Simulation summary

As measured, GdVO4 (I41/amd) has a thermal conductivity of 8.5 W/(m K) (in the basal plane, 295 K, quasi-one-dimensional flash method) and a thermal conductivity of 12.3 W/(m K) (along c, 300 K, steady-state longitudinal heat flow). At the r²SCAN level, zircon gadolinium orthovanadate (remark: without scattering by spins) shows an a-axis lattice thermal conductivity at room temperature (r2SCAN, phonon BTE) of 7.51 W/mK, a lattice thermal conductivity along the b axis at room temperature (BTE, r2SCAN) of 7.51 W/mK, a κ$_{L}$,c(300 K) from DFT (r2SCAN) + phonon BTE of 9.30 W/mK, an average LTC at room temperature excluding isotope scattering, from r2SCAN Boltzmann transport calculations of 8.14 W/mK and a r2SCAN Boltzmann-transport lattice thermal conductivity κ$_{l}$ along the best-conducting direction at room temperature of 9.30 W/mK.